Calculated properties

SrO (space group P3m1) was studied in r2SCAN, where its E_form equals -2.82 eV per atom. As measured, SrO (NaCl type, Fm-3m) has a formation enthalpy of -141.1 kcal/mol, or -3.059 eV/atom.
palladium bromide (PdBr2) (space group I4_1/a, No. 88) (spin polarization neglected) was studied in r2SCAN+rVV10, where its volume equals 25.5 A^3/atom. Experiment gives PdBr2 (C2/c) a volume of 27.39 Å³/atom (diffraction).